DFT results

Experiment gives unstrained CuCNS (Pbca) a volume of 16.53 Å³/atom (diffraction). CuCNS (P63mc) (-0.5% biaxial strain in the (10-10) plane) was studied in DFT-PBEsol, where its average volume per atom equals 17 A^3/atom.
tetragonal AgCa₂O₄Sc (#123) was studied in MACE-MPA-0+D3(BJ) (machine-learned potential), where its average volume per atom equals 16 A^3/atom.
Within hybrid DFT (HSE06), FeRh2In (P4/mmm) (-4.5% uniaxial strain along [100]) is found to have an average volume per atom of 15 A^3/atom.
rhombohedral AgBaGaPd (#160) was studied in DFT (r2SCAN), where its average volume per atom equals 25 A^3/atom.
Cd4Se3Te (R3m) was studied in DFT-PBEsol, where its average volume per atom equals 30 A^3/atom.
Experimentally, KCoO2 (P4/nmm) has a volume of 14.36 Å³/atom (diffraction). KCoO2 (P4/nmm) was studied in DFT (r2SCAN) (remark: not the ground state), where its average volume per atom equals 14 A^3/atom.
NbIrGa (P-62m) was studied in MS2, where its average volume per atom equals 15 A^3/atom.
Within PET-MAD-S 1.6 (machine-learned potential), Cd5SSeTe3 (R3m) is found to have an average volume per atom of 32 A^3/atom.
Within DFT-PBEsol, tetragonal CaO₂Sr (#129) (periodic 4/4 multilayer) is found to have an average volume per atom of 15 A^3/atom.
LaRhGa3 (Fmm2) was studied in DFT (r2SCAN), where its average volume per atom equals 20 A^3/atom.
Within N12, tetragonal AgCuIn₂Te₄ (#121) (under biaxial strain of +1% in the (001) plane) is found to have an average volume per atom of 32 A^3/atom.
rhombohedral CdSe₅Zn₄ (#160) (under biaxial strain of -2.25% in the (0001) plane) was studied in DFT (r2SCAN), where its average volume per atom equals 23 A^3/atom.
tetragonal AgIn₅La (#123) was studied in DFT (r2SCAN), where its average volume per atom equals 26 A^3/atom.
Within r2SCAN+D3(BJ)-ATM, monoclinic CaN₂Sb₂Sr (#6) is found to have an average volume per atom of 22 A^3/atom.
In2SeBr3Cl (Fmm2) was studied in MACE-MPA-0 (machine-learned potential), where its average volume per atom equals 36 A^3/atom.
Within hybrid DFT (HSE06), Sc4C3 (I-43d) is found to have an average volume per atom of 13 A^3/atom.